First-principles data

Bi2O6Te in Cmce by DD-r2SCANH with spin-orbit coupling => DD-r²SCANH E_g(min. direct) − E_g(fundamental) 0.02 eV
Bi3GeS6 in R-3 by HSE06 with spin-orbit coupling => calculated band gap 0.49 eV
Nb2O8TiZn in P2 by r2SCAN => formation enthalpy -2.80 eV atom⁻¹
Ag2CdGeS4 in Pc by r2SCAN => G-modulus 16 GPa, Young's modulus 43 GPa
AsPt4Si2Sr2 in I-4m2, (1 1 4) surface plane by RPBE => RPBE adsorption energy of H -0.22 eV, RPBE adsorption energy of CO -1.018 eV, E_ads(H) − E_ads(CO) (RPBE) 0.80 eV
AlInO3 in P6_3/mmc, (10-10) surface plane by r2SCAN+rVV10 => semilocal electron affinity χ = E_vac − E_C 3.23 eV, E_vac − E_VBM (semilocal DFT) 6.27 eV
Cd15ReO8Te8 in C2 by r2SCANh => formation enthalpy -0.69 eV atom⁻¹
BeGeN2 in Pmc2_1 by HSE06 => total magnetic moment per atom 0.00 μB/atom
C2O4Rb2 in Pbam, (1 1 1) surface plane by r2SCAN => ionization potential 4.91 eV
Y2BeC2 in I4/mmm by r2SCAN+rVV10 => compression modulus 112 GPa
B6P in R-3m by HSE06 => calculated band gap 3.20 eV [observed: band gap = 3.3 eV (boron carbide type, 300 K, indirect, E perpendicular to c, optical absorption)]
Ge4Ni7 in Imm2 by r2SCAN => average volume per atom 12.0 Å³ per atom
chalcopyrite As2MgSi by RPBE => RPBE adsorption energy of N 0.51 eV
InSbSe in C2/m by r2SCAN+rVV10 => formation enthalpy -0.21 eV atom⁻¹
Co3Pd in P63/mmc, (30-31) surface by r2SCAN => surface energy per unit area 2.16 J/m2
Ca2SiZn5 in Amm2 by r2SCAN => G-modulus 28 GPa, Young's modulus 74 GPa
Ge26MgTe27 in Fm-3m by HSEsol => calculated density 6.42 g/cc, E_compound − E_competing phases 32 meV per atom
Al2InPd5 in I4/mmm, (1 0 1) surface plane by r2SCAN => surface energy per unit area 1.53 J/m2
VW2MnB4 in Pmm2 by r2SCAN => average volume per atom 9.6 Å³ per atom
Fe11Ru5 in P4/mmm, (001) surface by r2SCAN => surface energy per unit area 2.74 J/m2
BaO6SnTe in P312, (0001) surface plane by r2SCAN => ionization potential 4.53 eV
Hf5N2 in C2/c, (510) surface by r2SCAN => work function φ 4.01 eV
Ca7Zn24SnO32 in P1 by B3LYP => average volume per atom 13.5 Å³ per atom
orthorhombic La3Ni2O7 in Cmcm by r2SCAN => highest magnetic moment on any atom 1.38 μ_B, μ_0M 0.00 T, ferromagnetic stabilization energy relative to the lowest competing magnetic order -35 meV per magnetic atom [observed: ordered moment = 0.66 μB (powder, for Ni, 4 K, muon spin rotation)]